Computed values

Compound; Symmetry; Case; Functional; Remark; Result; lab value
trigonal La₃SeS₂; P3̄m1; -; HSE06; -; formation energy -2.31 eV/atom; -
AgHfNbO5; C2/c; -; HSE06; -; volume 15.7 Å³/atom; -
FeAsF6; R-3; -; r2SCAN; not the ground state; "density 3.786 g/cm³; mean distance to the nearest neighbour 1.954 Å; lattice constant c 13.88 Å; mean distance from the As site to its 6 nearest neighbours 2.044 Å"; -
In2Ga2PAs3; P3m1; at 6 GPa; HSE06; without LO-TO splitting; highest zone-center phonon frequency 361 cm-1; -
tetragonal BaZn₄Si₃; P4/mmm; -; optB88-vdW; -; volume 19.4 Å³/atom; -
rhombohedral Ir₂Ag₃; R3̄m; -; HSE06; without LO-TO splitting; highest zone-center phonon frequency 181 cm-1; -
trigonal CdHgMn₂Te₄; P3m1; -; AM05; not the ground state; net magnetic moment 1.25 μB/atom; -
Sr3ZnO4; I-42m; -; PBEsol; -; mean electron effective mass 0.38 m_e; -
rhombohedral Be₃MgSeTe₃; R3m; -2.4% strain along [0001], no Poisson relaxation; r2SCAN; -; lowest optical phonon at the zone centre (negative if imaginary) 36.68 cm⁻¹; -
Sr2HgO2Cl2; C2/m; +1% biaxial strain in the (001) plane; PBEsol; -; static dielectric constant 12.0; -
rutile stannic oxide; -; -; r2SCAN; doubtful: two programs disagree under PBEsol; static dielectric constant 11.1; static permittivity 13 (cassiterite, natural mineral, dielectric-liquid separation method)
orthorhombic Ti₃MoSi₂; Cmmm; -; PBEsol; -; elastic Debye temperature 489.5 K; -
tetragonal Rh₂AuGe; P4/mmm; -; PET-OMat-S (machine-learned potential); without LO-TO splitting; highest zone-center phonon frequency 226 cm-1; -
tetragonal Zr₂Ta₂Au; I4/mmm; -; PBEsol; without LO-TO splitting; highest zone-center phonon frequency 192 cm-1; -
orthorhombic Ta₂CuRuNi₂Ga₂; C222; -; PBEsol; without LO-TO splitting; highest zone-center phonon frequency 250 cm-1; -
cubic Fe₃Zn; Pm3̄m; -; optB86b-vdW; -; net magnetic moment 1.75 μB/atom; -
cubic VInF₃; Pm3̄m; -2% isotropic strain within the (111) plane; evGW@r²SCAN; -; calculated band gap 3.29 eV; -
tetragonal magnesium telluride; P4₂/mnm; -; DSH; -; calculated smallest direct gap 3.790 eV; MgTe (F-43m): band gap 3.6 eV
Ta2CrRu; P4/mmm; -; BEEF-vdW; -; lowest optical phonon at the zone centre (negative if imaginary) 98.93 cm⁻¹; -
CoPt3; Pm-3m; -; r2SCAN; -; largest spin moment on one atom 2.259 μB; ordered moment 1.64 μB (for Co, polarized neutron diffraction)
tetragonal TiGeAs; P4/nmm; -; r2SCAN; -; formation energy -0.59 eV/atom; -
tetragonal SrTaPt; P4/nmm; -; HSE12s; -; lowest optical phonon at the zone centre (negative if imaginary) 78.32 cm⁻¹; -
rhombohedral yttrium monochloride; R3̄m; -; PET-OMAD-S (machine-learned potential); without LO-TO splitting; highest zone-center phonon frequency 265 cm-1; -
CdAl2GeSbAs3; Cm; -; r2SCAN; -; "density 4.773 g/cm³; mean distance to the nearest neighbour 2.495 Å; lattice constant a 8.377 Å; lattice constant b 8.423 Å; lattice constant c 7.096 Å; β of the conventional cell 125.6 °"; -